DFT (PBE) predicts that AlIn3N4 [P-43m] has a bulk modulus K of 138 GPa.
PET-MAD-S 1.6+D3(BJ) (machine-learned potential) gives Bi2Sb2Se3Te2S [Pm] a bulk modulus K of 35 GPa.
PET-OMAD-S (machine-learned potential) predicts that Ag₄AlIn₃ [P-6m2] has a bulk modulus K of 74 GPa.
PET-OMAD-S (machine-learned potential) gives Al₂As₃In₂P [Pmm2] a bulk modulus K of 63 GPa.
PET-OMAD-S (machine-learned potential) gives CdHg7Zn2Te10 [P1] a bulk modulus K of 42 GPa.
PET-MAD-S 1.6 (machine-learned potential) gives Al₃Ga₂InP₆ [Cm] a bulk modulus K of 77 GPa.
MACE-MPA-0 (machine-learned potential) predicts that Ir₂NiSi₆ [Immm] has a bulk modulus K of 174 GPa.
PET-OMAD-S (machine-learned potential) gives CaO₆SrWZn [Pc] a bulk modulus K of 145 GPa.
Measurements on TeZn (F-43m) find a bulk modulus of 52 GPa (zincblende, powder, high-pressure XRD). Stillinger-Weber (force field) gives TeZn a bulk modulus K of 51 GPa.
DFT (PBE) predicts that Al₁₂Ta [Im-3] has a bulk modulus K of 82 GPa.
DFT (PBEsol) predicts that CuSSeV [Pmm2] has a bulk modulus K of 84 GPa.
MACE-MPA-0 (machine-learned potential) predicts that GeHfO₈SiSn [I-4] has a bulk modulus K of 217 GPa.
PET-OMat-S (machine-learned potential) predicts that Cd8TeS3Se4 [R3m] has a bulk modulus K of 45 GPa.
PET-OMat-S (machine-learned potential) predicts that N₅Sc₃Y₂ [I4/mmm] has a bulk modulus K of 170 GPa.
PET-OMat-S (machine-learned potential) predicts that NiSn₈Zn [C222] has a bulk modulus K of 47 GPa.
PET-MAD-S 1.6 (machine-learned potential) gives Nb2W2Mo [C2/m] a bulk modulus K of 173 GPa.
DFT (PBEsol) predicts that CoTe₂Zn [P-3m1] has a bulk modulus K of 90 GPa.
MACE-MPA-0 (machine-learned potential) predicts that Al₈Co₂NiPt [P422] has a bulk modulus K of 116 GPa.
MACE-MPA-0+D3(BJ) (machine-learned potential) gives MnReS₄ [P-1] a bulk modulus K of 58 GPa.
PET-OMat-S+D3(BJ) (machine-learned potential) predicts that GeSSe₅Sn₂ [Cm] has a bulk modulus K of 34 GPa.
PET-OMat-S (machine-learned potential) predicts that Cd4Mg4Se3Te5 [Pm] has a bulk modulus K of 38 GPa.
PET-MAD-S 1.6 (machine-learned potential) gives BaHfZn₂ [P4/mmm] a bulk modulus K of 56 GPa.
PET-OMAD-S (machine-learned potential) gives C₅HfNb₂Ta₂ [Imm2] a bulk modulus K of 278 GPa.
PET-OMat-S (machine-learned potential) gives Al4P3N [P-43m] a bulk modulus K of 99 GPa.
SevenNet-l3i5 (machine-learned potential) gives Ge₄Se₃Sn₂Te₃ [Cm] a bulk modulus K of 31 GPa.
DFT (PBEsol) gives AgAlTe₂ [I-42d] a bulk modulus K of 50 GPa.
DFT-LDA gives ScAl3N4 [Pm-3m] a bulk modulus K of 250 GPa.
PET-OMat-S (machine-learned potential) predicts that Mo₂N₅Nb₂Ti [P3m1] has a bulk modulus K of 312 GPa.
DFT (PBE) gives O₃S₂Sc₄Se [C2] a bulk modulus K of 109 GPa.
DFT (PBEsol) gives Al₄Co₃Ni [Im-3m] a bulk modulus K of 186 GPa.
Stillinger-Weber (force field) predicts that Cd10SeSTe8 [Pm] has a bulk modulus K of 45 GPa.
GFN1-xTB (tight binding) gives Sn3Si5 [P-43m] a bulk modulus K of 73 GPa.